* β-GaS: PBE+D3 isotropic shear modulus 21.4 GPa, isotropic Young's modulus 53.2 GPa, isotropic Poisson's ratio 0.243, elastic constant C11 111 GPa, elastic constant C12 28.3 GPa, elastic constant C13 9.7 GPa [measured: C11 155 GPa (β, neutron scattering), C12 33 GPa, C13 15 GPa (β, single crystal, Brillouin scattering)]
* rock-salt CrN (space group Fm$\bar{3}$m): vdW-DF2 isotropic shear modulus 143 GPa, isotropic Young's modulus 351 GPa, isotropic Poisson's ratio 0.230 [measured: Young's modulus 400 GPa (B1-NaCl); CrN (Fm-3m): Poisson's ratio 0.22 (film)]
* scheelite GdLiF$_{4}$: r2SCAN meta-GGA isotropic shear modulus 31.7 GPa, isotropic Young's modulus 84.9 GPa, isotropic Poisson's ratio 0.338, elastic constant C11 121 GPa, elastic constant C12 60.5 GPa, elastic constant C13 66.9 GPa
* zinc-blende CuCl (space group F-43m): DFT (PBEsol) isotropic shear modulus 11.2 GPa, isotropic Young's modulus 31.6 GPa, isotropic Poisson's ratio 0.416, elastic constant C11 71.1 GPa, elastic constant C12 58.5 GPa, elastic constant C13 58.5 GPa [measured: shear modulus 8.9 GPa, Young's modulus 24.8 GPa, Poisson's ratio 0.396 (zincblende, Hill average from single-crystal stiffnesses, ultrasonic pulse), C11 45.5 GPa (cubic), C12 36.2 GPa (sphalerite, 300 K)]